Computed values

Q: What does OFR2 give for Zr3N2 (space group No. 166)?
A: The atomic volume is 14.4 Å³/atom.

Task: estimate the PET-MAD-S 1.6 (machine-learned potential) result for GaBP2 (space group Cm).
Answer: atomic volume 15.5 Å³/atom

Q: What does r²SCAN give for Ta3HfC4 (space group No. 65)?
A: The atomic volume is 11.4 Å³/atom.

Q: What does PET-OMat-S (machine-learned potential) give for Sc2RuFe (space group P4/mmm)?
A: The atomic volume is 16.2 Å³/atom.

Q: What does PET-OMat-S (machine-learned potential) give for SrLaLiSSe2 (space group Cmcm)?
A: The atomic volume is 26.3 Å³/atom.

Task: estimate the MACE-MPA-0 (machine-learned potential) result for ZrSb2 (space group No. 140).
Answer: atomic volume 24.5 Å³/atom
Measurements on ZrSb2 (Pnnm) find a volume of 24.13 Å³/atom (diffraction).

Task: estimate the PBEsol result for ZnCoSr2O2Se2 (space group No. 156) (remark: not the ground state).
Answer: atomic volume 19.6 Å³/atom

Q: What does BEEF-vdW give for PtHfS4 (space group No. 12)?
A: The atomic volume is 22.8 Å³/atom.